Computed values

Formula	Symmetry	System	Method	Remark	Result	experimental value
ordered Mg0.5Zn0.5	Fd-3m	-	PET-OMat-S (machine-learned potential)	without LO-TO splitting	maximum zone-center phonon frequency (no LO-TO splitting) 258 1/cm	-
In2GaAlO6	R3	-1.2% biaxial strain in the (0001) plane	HSE06@PBE	-	calculated band gap 3.82 eV	-
Gd-Fe-Ga compound GdFeGa2	Cmmm	-	PBE	-	ΔE_f -0.41 eV/atom	-
AlNbO4	P-4m2	on the lattice of ScNbO4	PBE	-	mean nearest-neighbor separation 1.946 angstrom; ⟨d_NN⟩ (Al site, 4-fold coordination) 1.954 angstrom	-
strontium calcium tantalum oxide SrCaTa2O6	Imm2	-3.6% biaxial strain in the (001) plane	PET-OMAD-S (machine-learned potential)	-	V/N 12.0 Å3/atom	-
WAsBr	P6_3mc	-	PBE+D3(BJ)	-	a-axis length 3.252 angstrom; lattice constant c 12.95 angstrom; mass density 9.482 g cm⁻³; mean nearest-neighbor separation 2.570 angstrom	-
Mn6TeSe5	R32	-	r²SCAN	-	maximum site-projected spin moment 4.284 Bohr magnetons	-
scheelite-type YVO4	-	-	PET-OMAD-S (machine-learned potential)	-	V/N 11.6 Å3/atom	YVO4 (I41/amd): volume = 13.28 Å³/atom (diffraction)
WSSe	-	isolated sheet	r²SCAN	-	ionization energy 5.53 eV	-
FeB-type YPt	Pnma	-	r²SCAN	-	V/N 22.1 Å3/atom	-
tin zinc oxide SnZnO2	P2_1/m	-	PBE0@PBE	-	calculated band gap 2.39 eV	-
post-perovskite CaIrO3	-	-	SevenNet-0 (machine-learned potential)	-	V/N 11.7 Å3/atom	volume = 11.29 Å³/atom (2 K, diffraction)
PbHgTe2	R-3m	-	optB88-vdW	-	C13 32.40 GPa; C33 55.57 GPa; C44 13.18 GPa; polycrystalline Poisson's ratio ν (Hill average) 0.366; aggregate compressional wave velocity V_P 2.602 km s⁻¹; S-wave velocity of the polycrystalline material 1.197 km s⁻¹	-
Hf2SnGeO8	Immm	+2.4% uniaxial strain along [100]	PBEsol	-	calculated lowest direct band-gap energy E_dir 1.858 eV	-
Ru-Cu-Al compound RuCuAl2	P4/mmm	-	SevenNet-0 (machine-learned potential)	without LO-TO splitting	maximum zone-center phonon frequency (no LO-TO splitting) 343 1/cm	-
Hf3Zr4Pb	Pmm2	-	PBE	-	mass density 9.916 g cm⁻³; mean nearest-neighbor separation 3.139 angstrom; a-axis length 3.234 angstrom; lattice constant b 10.27 angstrom; lattice constant c 5.586 angstrom; ⟨d_NN⟩ (Pb site, 12-fold coordination) 3.222 angstrom	-